Calculated properties

cesium strontium bromide (CsSrBr₃) in Pnma, (1 0 0)-oriented surface, thickness t = 8.4 Å | DFT (PBEsol) | electron affinity: 2.34 eV
lutetium sesquioxide (Lu₂O₃) in P-3m1, (0001)-oriented surface, thickness t = 11.3 Å | DFT (PBEsol) | ionization energy: 6.72 eV
MnP-type PtGe in Pnma, (100) surface, 8.7 Å film | DFT (PBE) | density of states within about 0.2 eV of the Fermi level: 0.451 states/eV per atom
In5P3Sb2 in Cm, neutral Sb vacancy (site 2 of 2), 30-atom cell, from the pure elements | DFT (PBEsol) (remark: doubtful) | formation energy: 1.86 eV
HfZr₂TiO₈ in Pm, Cl atom occupying an O lattice site (Cl_O) (site 6 of 8), on 1 of 16 sublattice sites | DFT (PBEsol) | substitution energy: 3.69 eV
Cr3Si-type triniobium aluminide | DFT-LDA | density of states within about 0.4 eV of the Fermi level: 1.271 states/eV per atom
IrPd₂Ni₃Si₃ in Amm2 | PET-OMat-S (machine-learned potential) | formation energy: -0.60 eV per atom
Na3AgO in R-3m, Cu substituting for Ag, 1 in 7 | DFT (PBEsol) | theoretical widest gap near the Fermi level: 0.333 eV | theoretical gap between filled and empty levels: 0.333 eV
FeB-type lanthanum monosilicide (0 1 0) surface, thickness t = 7.9 Å | PBE+D3(BJ) (remark: doubtful: it includes the strain energy of another functional's geometry) | surface energy: 1.19 J/m²
RuCoSi₂ (1 1 0) surface in P4/mmm, thickness t = 8.1 Å | SevenNet-0 (machine-learned potential) | surface energy: 0.77 J/m²
GaAl₂N₃ in Cm, P atom occupying a N lattice site (P_N) (site 1 of 6), on 1 of 18 sublattice sites | HSE06@PBE | theoretical widest gap near the Fermi level: 3.395 eV | theoretical gap between filled and empty levels: 3.395 eV; vs expt.: GaAl2N3 (alloy, P63mc): band gap = 4.87 eV (film, optical transmittance and reflectance)
Sc₂Hf₂CuAg₃ in I4mm | LAK | theoretical band gap: 0.00 eV
PdSeS (0 1 0) surface in Pca2₁, thickness t = 5.7 Å | DFT (PBEsol) | mean distance to the nearest neighbour: 2.268 Å | distance between the film's outermost nuclei: 4.494 Å | shortest distance between two atoms: 2.266 Å
ordered Sn₀.₂Ge₀.₁Si₀.₇ in Imm2, neutral Ge on the Si site (Ge_Si) (site 4 of 7), 30-atom simulation cell | HSE06 hybrid DFT | theoretical widest gap near the Fermi level: 0.482 eV | theoretical gap between filled and empty levels: 0.482 eV
TaMoS4 in P-6m2, neutral S-on-Mo antisite, 24-atom cell, from the pure elements | r2SCAN meta-GGA (remark: doubtful: it includes the strain energy of another functional's geometry) | formation energy: 6.10 eV
permingeatite (Cu₃SbSe₄) | SCAN | density of states within about 0.4 eV of the Fermi level: 0.405 states/eV per atom
Y₂Sc₂InN₅ (1 1 0) surface in I4/mmm, thickness t = 9.5 Å | DFT (PBE) | mean distance to the nearest neighbour: 2.260 Å | distance between the film's outermost nuclei: 7.210 Å | shortest distance between two atoms: 2.146 Å
PdTaNbS6 in Cm, sheet, 1 layer | DFT (PBEsol) (remark: doubtful: it includes the strain energy of another functional's geometry) | formation energy: -0.92 eV per atom
InAlAsP in P3m1, (11-20) surface, 4.1 Å film | DFT (PBEsol) (remark: doubtful: it includes the strain energy of another functional's geometry) | surface energy: 0.63 J/m²
PtSTe in P3m1, Bi atom occupying a Te lattice site (Bi_Te), on 1 of 9 sublattice sites | PBE+D3(BJ) | density of states within about 0.4 eV of the Fermi level: 0.257 states/eV per atom
HfSTe in P3m1, two-dimensional structure, 1 ML | vdW-DF-C09 | cleavage energy: 0.41 J/m²
elemental sodium (Na) in P6₃/mmc, (0001)-oriented surface, thickness t = 12.4 Å | PBEsol+D3(BJ) | surface energy: 0.35 J/m²; vs expt.: Na (Im-3m): mean surface energy = 0.234 J/m² (estimated from the liquid's surface energy at the melting point)
PbCdSSe in R3m, (11-20) surface, 10.4 Å film | PET-MAD-S 1.6 (machine-learned potential) | surface energy: 0.31 J/m²
NbW₂C₂N in P3m1, neutral W vacancy (V_W) (next to 3 C and 3 N), 24-atom supercell, referenced to the pure elements | DFT-LDA | formation energy: 5.67 eV
CoFe, (110) film, about 12 Å thick, with Mn for the outermost Fe | DFT (PBE) | density of states at the Fermi level: 0.573 states/eV per atom | spin polarisation near the Fermi level: -16.58 % | largest spin moment on one atom: 3.296 μB
α-Bi₂SeO₅ in Aem2, neutral Bi vacancy (V_Bi) (site 2 of 3), 32-atom simulation cell | B3LYP | theoretical gap between filled and empty levels: 2.172 eV | net spin moment of the cell: 1 μB | largest spin moment on one atom: 0.669 μB
PtBi2 in P31m, Ge substituting for Bi (site 2 of 3), 1 in 18 | WC (remark: doubtful: it includes the strain energy of another functional's geometry) | substitution energy: 0.23 eV
rocksalt barium monosulfide in Fm-3m | DFT (PBE) | theoretical band gap: 2.23 eV; vs expt.: band gap = 3.88 eV
ordered InSe₀.₅S₀.₅ in R3m, two-dimensional structure, 4 ML | rVV10 (remark: doubtful) | ionization energy: 6.03 eV
E-phase TiNiSi (0 0 1) surface, thickness t = 3.5 Å | DFT (PBEsol) | mean distance to the nearest neighbour: 2.319 Å | distance between the film's outermost nuclei: 2.115 Å | shortest distance between two atoms: 2.203 Å
Fe₂PtNi (1 1 0) surface in Pmmm, thickness t = 4.2 Å | optB88-vdW (remark: doubtful: it includes the strain energy of another functional's geometry) | surface energy: 2.27 J/m²
Be10HfZr in P6/mmm | r2SCAN meta-GGA | transverse speed of sound in a polycrystal: 5.074 km/s | elastic Debye temperature: 762.9 K